Computed values

We ran r2SCAN+rVV10 on monoclinic ordered Zr0.25Ti0.75O2 in Cm (uniaxial ε_[100] = +3%, ε⊥ = 0) and found that its calculated energy band gap is 2.75 eV.
When tetragonal Co1 Mn3 in P4/mmm is calculated with LDA (VWN) (remark: doubtful), the total magnetic moment per atom is 1.43 μB/atom.
When kyanite (Al2SiO5) (-1.5% [001] uniaxial strain) is calculated with HSE06@PBE, the calculated energy band gap is 7.83 eV. Experimentally, unstrained Al2SiO5 (kyanite, P-1) has a band gap of 9.4 eV (300 K, normal-incidence specular reflectance).
When HfVS3Se in P3m1 is calculated with DFT-LDA, the formation enthalpy is -1.28 eV atom⁻¹.
When PbNi3SnS2 in R-3m is calculated with SevenNet-l3i5 (machine-learned potential), the elastic stiffness c44 is 27.60 GPa.
We ran HSEsol on GeScSb3Te7 in P3m1 and found that its calculated smallest valence-to-conduction band gap at the same k-point is 0.638 eV.
We ran r²SCAN on trigonal Al1 O3 Y1 in P3m1 and found that its cell volume per atom is 12.2 Å³ per atom. Experiment gives Al1 O3 Y1 (P63/mmc) a volume of 12.34 Å³/atom (diffraction).
We ran GGA-PBEsol on Co2InSb in C2/m (-1.5% biaxial strain in the (100) plane) and found that its cell volume per atom is 15.7 Å³ per atom.
We ran PET-OMAD-S (machine-learned potential) on trigonal Al6 N1 P5 in P31m ((0001) plane strained biaxially by +1.2%) and found that its strain-induced change in total energy is 3.319 meV per atom and its avg. in-plane stress (+ = tension) is 2.369 GPa.
We ran r²SCAN on monoclinic Ge1 Ir4 Pd4 Si7 in Pm (+3% [010]/[001] shear strain) and found that its density of electronic states g(E) within roughly 0.4 eV on either side of the Fermi level is 0.213 states/eV per atom, its strain-induced change in total energy is 3.417 meV per atom and its shear stress is 2.471 GPa.
We ran HSE on hexagonal Ag1 Au1 O4 Sc2 in P-6m2 and found that its calculated smallest valence-to-conduction band gap at the same k-point is 2.975 eV.
When tetragonal Al1 As2 Ga2 Sb1 in I-4m2 is calculated with HSE06@PBE, the calculated energy band gap is 0.75 eV.